[BLYP] tetragonal diplatinum silicide: mean atomic volume = 17 Å³ per atom [expt.: volume 15.49 Å³/atom (diffraction)]